Simulation summary

formula, symmetry, case, functional, remark, result, experiment
Sc6WO12, R-3, temperature: 300, Boltzmann equation in the hybrid HSE06, -, "mean phonon thermal conductivity at 300 K from Boltzmann transport with the HSE06 hybrid functional 5.80 W/(m K); HSE06 Boltzmann-transport lattice thermal conductivity κ_l along the poorest-conducting direction at 300 K 5.30 W/(m K); ratio of κ_L along the most conductive direction to that along the least conductive at 300 K (Boltzmann transport, HSE06) 1.29; average phonon linewidth-to-frequency ratio at 300 K from the Boltzmann transport equation with HSE06 2.80 %; proportion of lattice thermal conductivity due to interband phonon tunnelling at 300 K (Boltzmann transport, HSE06) 14.00 %", -
ordered Sn0.25Si0.75Te, R3m, temperature: 300, Boltzmann equation in the hybrid HSE06, -, "mean phonon thermal conductivity at 300 K from Boltzmann transport with the HSE06 hybrid functional 2.18 W/(m K); HSE06 Boltzmann-transport lattice thermal conductivity κ_l along the poorest-conducting direction at 300 K 1.87 W/(m K); ratio of κ_L along the most conductive direction to that along the least conductive at 300 K (Boltzmann transport, HSE06) 1.25; average phonon linewidth-to-frequency ratio at 300 K from the Boltzmann transport equation with HSE06 3.27 %; proportion of lattice thermal conductivity due to interband phonon tunnelling at 300 K (Boltzmann transport, HSE06) 8.04 %", -
Mg3ZnTe4, P-43m, temperature: 300, Boltzmann equation in the hybrid HSE06, -, "mean phonon thermal conductivity at 300 K from Boltzmann transport with the HSE06 hybrid functional 11.29 W/(m K); HSE06 Boltzmann-transport lattice thermal conductivity κ_l along the poorest-conducting direction at 300 K 11.29 W/(m K); ratio of κ_L along the most conductive direction to that along the least conductive at 300 K (Boltzmann transport, HSE06) 1.00; average phonon linewidth-to-frequency ratio at 300 K from the Boltzmann transport equation with HSE06 0.97 %; proportion of lattice thermal conductivity due to interband phonon tunnelling at 300 K (Boltzmann transport, HSE06) 1.05 %", -
CuMnCl3, R-3, temperature: 300, Boltzmann equation in the hybrid HSE06+D3, without scattering by spins, "mean phonon thermal conductivity at 300 K from Boltzmann transport with the HSE06 hybrid functional 1.82 W/(m K); HSE06 Boltzmann-transport lattice thermal conductivity κ_l along the poorest-conducting direction at 300 K 0.93 W/(m K); ratio of κ_L along the most conductive direction to that along the least conductive at 300 K (Boltzmann transport, HSE06) 2.43", -
NiAu2GeO4, P2/m, temperature: 300, Boltzmann equation in the hybrid HSE06, without scattering by spins, "mean phonon thermal conductivity at 300 K from Boltzmann transport with the HSE06 hybrid functional 20.52 W/(m K); HSE06 Boltzmann-transport lattice thermal conductivity κ_l along the poorest-conducting direction at 300 K 14.85 W/(m K); ratio of κ_L along the most conductive direction to that along the least conductive at 300 K (Boltzmann transport, HSE06) 1.88", -
Hg2CdSe3, Cc, temperature: 300, Boltzmann equation in the hybrid HSE06, -, "mean phonon thermal conductivity at 300 K from Boltzmann transport with the HSE06 hybrid functional 0.85 W/(m K); HSE06 Boltzmann-transport lattice thermal conductivity κ_l along the poorest-conducting direction at 300 K 0.79 W/(m K); ratio of κ_L along the most conductive direction to that along the least conductive at 300 K (Boltzmann transport, HSE06) 1.15; average phonon linewidth-to-frequency ratio at 300 K from the Boltzmann transport equation with HSE06 4.50 %", -
SrZr(BO3)2, R-3, temperature: 300, Boltzmann equation in the hybrid HSE06, -, "mean phonon thermal conductivity at 300 K from Boltzmann transport with the HSE06 hybrid functional 4.71 W/(m K); HSE06 Boltzmann-transport lattice thermal conductivity κ_l along the poorest-conducting direction at 300 K 3.52 W/(m K); ratio of κ_L along the most conductive direction to that along the least conductive at 300 K (Boltzmann transport, HSE06) 1.51; average phonon linewidth-to-frequency ratio at 300 K from the Boltzmann transport equation with HSE06 2.15 %; proportion of lattice thermal conductivity due to interband phonon tunnelling at 300 K (Boltzmann transport, HSE06) 5.87 %", -
NbCoSn, F-43m, temperature: 300, Boltzmann equation in the hybrid HSE06, -, "mean phonon thermal conductivity at 300 K from Boltzmann transport with the HSE06 hybrid functional 23.90 W/(m K); HSE06 Boltzmann-transport lattice thermal conductivity κ_l along the poorest-conducting direction at 300 K 23.90 W/(m K); ratio of κ_L along the most conductive direction to that along the least conductive at 300 K (Boltzmann transport, HSE06) 1.00; average phonon linewidth-to-frequency ratio at 300 K from the Boltzmann transport equation with HSE06 0.57 %; proportion of lattice thermal conductivity due to interband phonon tunnelling at 300 K (Boltzmann transport, HSE06) 0.56 %", "thermal conductivity = 10.8 W/(m K) (polycrystal, 95% dense, 295 K, less the electrons' part, laser flash)"
MgAl2GeN4, Pmn21, temperature: 300, Boltzmann equation in the hybrid HSE06, -, "mean phonon thermal conductivity at 300 K from Boltzmann transport with the HSE06 hybrid functional 88.96 W/(m K); HSE06 Boltzmann-transport lattice thermal conductivity κ_l along the poorest-conducting direction at 300 K 84.43 W/(m K); ratio of κ_L along the most conductive direction to that along the least conductive at 300 K (Boltzmann transport, HSE06) 1.09; mode-averaged phonon linewidth normalized by frequency at 300 K with the HSE06 hybrid functional 0.3 %; proportion of lattice thermal conductivity due to interband phonon tunnelling at 300 K (Boltzmann transport, HSE06) 0.25 %", -
La3BiO7, Cmcm, temperature: 300, Boltzmann equation in the hybrid HSE06, -, "mean phonon thermal conductivity at 300 K from Boltzmann transport with the HSE06 hybrid functional 2.40 W/(m K); HSE06 Boltzmann-transport lattice thermal conductivity κ_l along the poorest-conducting direction at 300 K 1.84 W/(m K); ratio of κ_L along the most conductive direction to that along the least conductive at 300 K (Boltzmann transport, HSE06) 1.72; average phonon linewidth-to-frequency ratio at 300 K from the Boltzmann transport equation with HSE06 5.82 %; proportion of lattice thermal conductivity due to interband phonon tunnelling at 300 K (Boltzmann transport, HSE06) 21.08 %", -
CeCdV2O8, I-4m2, temperature: 300, Boltzmann equation in the hybrid HSE06, -, "mean phonon thermal conductivity at 300 K from Boltzmann transport with the HSE06 hybrid functional 2.78 W/(m K); HSE06 Boltzmann-transport lattice thermal conductivity κ_l along the poorest-conducting direction at 300 K 2.67 W/(m K); ratio of κ_L along the most conductive direction to that along the least conductive at 300 K (Boltzmann transport, HSE06) 1.12; average phonon linewidth-to-frequency ratio at 300 K from the Boltzmann transport equation with HSE06 3.52 %; proportion of lattice thermal conductivity due to interband phonon tunnelling at 300 K (Boltzmann transport, HSE06) 15.65 %", -
barium aluminum borate difluoride (BaAl(BO3)F2), P-62c, temperature: 300, Boltzmann equation in the hybrid HSE06, -, "mean phonon thermal conductivity at 300 K from Boltzmann transport with the HSE06 hybrid functional 2.21 W/(m K); HSE06 Boltzmann-transport lattice thermal conductivity κ_l along the poorest-conducting direction at 300 K 1.73 W/(m K); ratio of κ_L along the most conductive direction to that along the least conductive at 300 K (Boltzmann transport, HSE06) 1.41; average phonon linewidth-to-frequency ratio at 300 K from the Boltzmann transport equation with HSE06 2.75 %; proportion of lattice thermal conductivity due to interband phonon tunnelling at 300 K (Boltzmann transport, HSE06) 10.13 %", -
Sr2MnHfO6, I4/m, temperature: 300, Boltzmann equation in the hybrid HSE06, without scattering by spins, "mean phonon thermal conductivity at 300 K from Boltzmann transport with the HSE06 hybrid functional 3.96 W/(m K); HSE06 Boltzmann-transport lattice thermal conductivity κ_l along the poorest-conducting direction at 300 K 3.80 W/(m K); ratio of κ_L along the most conductive direction to that along the least conductive at 300 K (Boltzmann transport, HSE06) 1.13", -
SrSmAlO4, I4mm, temperature: 300, Boltzmann equation in the hybrid HSE06, -, "mean phonon thermal conductivity at 300 K from Boltzmann transport with the HSE06 hybrid functional 5.84 W/(m K); HSE06 Boltzmann-transport lattice thermal conductivity κ_l along the poorest-conducting direction at 300 K 4.72 W/(m K); ratio of κ_L along the most conductive direction to that along the least conductive at 300 K (Boltzmann transport, HSE06) 1.36; average phonon linewidth-to-frequency ratio at 300 K from the Boltzmann transport equation with HSE06 4.28 %; proportion of lattice thermal conductivity due to interband phonon tunnelling at 300 K (Boltzmann transport, HSE06) 7.88 %", -
Ag2Ga2TeSe3, C2, temperature: 300, Boltzmann equation in the hybrid HSE06, -, "mean phonon thermal conductivity at 300 K from Boltzmann transport with the HSE06 hybrid functional 1.14 W/(m K); HSE06 Boltzmann-transport lattice thermal conductivity κ_l along the poorest-conducting direction at 300 K 1.09 W/(m K); ratio of κ_L along the most conductive direction to that along the least conductive at 300 K (Boltzmann transport, HSE06) 1.13; average phonon linewidth-to-frequency ratio at 300 K from the Boltzmann transport equation with HSE06 4.20 %; proportion of lattice thermal conductivity due to interband phonon tunnelling at 300 K (Boltzmann transport, HSE06) 9.00 %", -
Sc2SiTe, I41/amd, "temperature: 300, grain: 20", Boltzmann equation in the hybrid HSE06, "without scattering by electrons; metallic, and in good metals electrons carry most of the heat; the lattice part leaves out scattering by electrons, so may be too high", "mean phonon thermal conductivity at 300 K from Boltzmann transport with the HSE06 hybrid functional 10.66 W/(m K); HSE06 Boltzmann-transport lattice thermal conductivity κ_l along the poorest-conducting direction at 300 K 6.57 W/(m K); ratio of κ_L along the most conductive direction to that along the least conductive at 300 K (Boltzmann transport, HSE06) 1.93; average lattice thermal conductivity at 300 K for a grain size of 20 nm (HSE06) 3.83 W/(m K)", -